First-principles data

Crystal	Space group	System	Method	Remark	Result	measured
NaInO2	R-3m	-	GGA-PBEsol	doubtful	direction-averaged hole mass m_h (harmonic mean) 1.401 m_e	-
TaSb2	I4/mcm	-	GGA-PBEsol	-	theoretical density 10.91 g/cm3; average nearest-neighbor distance 2.884 Å; unit-cell edge length a 6.691 Å; lattice constant c 5.773 Å; average distance from the Ta site to its 10 nearest neighbors 2.914 Å	-
delta′-niobium mononitride	-	external pressure of 12 GPa	revPBE	-	electronic DOS in a window of about ±0.2 eV centered on the Fermi energy 0.199 states/eV per atom; ⟨v_F⟩ 4.626 10⁵ m/s	-
osmium (Os)	P63/mmc, No. 194	-	r2SCAN meta-GGA	-	mean atomic volume 13.9 Å³/atom	volume = 13.99 Å³/atom (diffraction)